DFT results

[r2SCAN+D3] PtSe2 in P-3m1: mean atomic volume = 21.0 Å3/atom; vs expt.: volume 20.18 Å³/atom (diffraction)
[r2SCAN0] FeOCl in Pmmn: site-resolved spin magnetic moment of Fe = 4.02 μB
[CAM-B3LYP] NaLuS2 in R-3m, geometry: r2SCAN: calculated energy gap = 6.09 eV
[r2SCAN+rVV10, corrected for spin-orbit coupling] Ba2EuSbO6 in Fm-3m: heat of formation = -2.83 eV/atom
[PBE0] 6H-perovskite Ba3MgSb2O9: static dielectric constant κ = 18.8; vs expt.: static permittivity 21.5 (ceramic, at 5.1 GHz)
[SCAN] Pd in Fm-3m: longitudinal velocity of sound = 4.79 km s⁻¹, shear-wave speed = 2.26 km s⁻¹, θ_D = 306 K; vs expt.: longitudinal speed of sound 4540 m/s (fcc, 293 K), transverse speed of sound 1900 m/s, or 1.9 km/s (fcc), Debye temperature 275 K (from elastic constants, elastic constants extrapolated to 0 K)
[GGA-PBEsol] LiCaAlF6 in P-31c: elastic constant C33 = 107 GPa, elastic constant C44 = 50.2 GPa, elastic constant C66 = 36.8 GPa
[optB88-vdW] Nb3Se5Cl7 in P21/m: mean atomic volume = 25.1 Å3/atom; vs expt.: volume 24.81 Å³/atom (diffraction)
[r2SCAN+D4] C15 ZrMo2: mean atomic volume = 18.2 Å3/atom; vs expt.: volume 18.15 Å³/atom (diffraction)
[vdW-DF2] zinc-blende BP in F-43m: incompressibility = 147 GPa; vs expt.: bulk modulus 173 GPa (zinc blende, elastic measurements)
[GGA-PBEsol] C15 LaRu2 in Fd-3m: magnetic moment = 0.00 Bohr magnetons per atom
[G₀W₀@PBE] chalcopyrite CdSiAs2, geometry: r2SCAN: calculated energy gap = 1.24 eV; vs expt.: band gap 1.55 eV